DFT results

compound & space group & system & method & remark & cell volume per atom [Å3/atom] & measured \\
\hline
ordered PdGe₀.₅Si₀.₅ & Pmc2₁ & +3% equibiaxial strain in (001) & PET-OMAD-S (machine-learned potential) & - & 15.6 & - \\
SnCdO2 & P4mm & at 4 GPa & LDA & doubtful: it relaxed to a cell whose proportions differ from the given one's by over 8% & 14.5 & - \\
Al₃Ni₉C & P4/mmm & - & PBE & - & 11.0 & - \\
TiMn2 & P63/mmc & -2% biaxial strain in the (0001) plane & LDA & - & 11.6 & unstrained TiMn2 (P63/mmc): volume = 13.38 Å³/atom (diffraction) \\
Zn₅Mg₃S₄Se₄ & Pm & under uniaxial strain of +0.75% in the [010] direction & MACE-MPA-0 (machine-learned potential) & - & 23.2 & - \\
La2YTiO6 & P3m1 & - & SevenNet-l3i5 (machine-learned potential) & - & 14.4 & - \\
MoReNa₂O₆ & R3̄ & - & PBE & - & 11.7 & - \\
HfS₂ & I4₁/amd & - & SevenNet-l3i5 (machine-learned potential) & - & 24.0 & - \\
MgZnO2 & Pmc21 & - & PBEsol & - & 11.8 & - \\
Ga3AlN4 & Cm & Cm order with 42% unlike pairs & PET-MAD-S 1.6 (machine-learned potential) & - & 11.1 & - \\
C54-TiSi₂ & - & under uniaxial strain of +2% in the [001] direction & PET-OMat-S (machine-learned potential) & - & 14.3 & unstrained TiSi2 (Fddd): volume = 14.14 Å³/atom (diffraction) \\
gamma′-Co₃Ti & - & - & PBEsol & - & 11.2 & volume = 11.80 Å³/atom (diffraction) \\
beta-Ge3N4 & P63/m & +1.5% uniaxial strain along [1-100] & PBE & - & 13.1 & - \\
ordered GeS₀.₂₅Te₀.₇₅ & Pm & - & optB88-vdW & - & 28.1 & - \\
Re₂MoO₉ & P4/mmm & +2% equibiaxial strain in (100) & PBE & - & 14.0 & - \\
CuO & P42/mmc & +0.75% uniaxial strain along [001] & PBE & - & 11.3 & unstrained CuO (C2/c): volume = 10.13 Å³/atom (diffraction) \\